DFT results

Task: estimate the optB88-vdW result for AsPTe3 (#12).
Answer: calculated electronic band gap 0.23 eV

Task: estimate the GLLB-SC result for HfSnS4 (P-3m1) (+1% uniaxial strain along [11-20]).
Answer: calculated electronic band gap 1.86 eV

Q: What does DFT-PBE give for BaCu3O4 (barium copper oxide) (#65)?
A: The cell volume per atom is 15.5 A^3/atom.
When BaCu3O4 (Cmmm) is measured, the volume is 14.97 Å³/atom (diffraction).

Task: estimate the PET-OMat-S (machine-learned potential) result for ZrWN2 (P-6) (-1% biaxial strain in the (0001) plane).
Answer: cell volume per atom 11.7 A^3/atom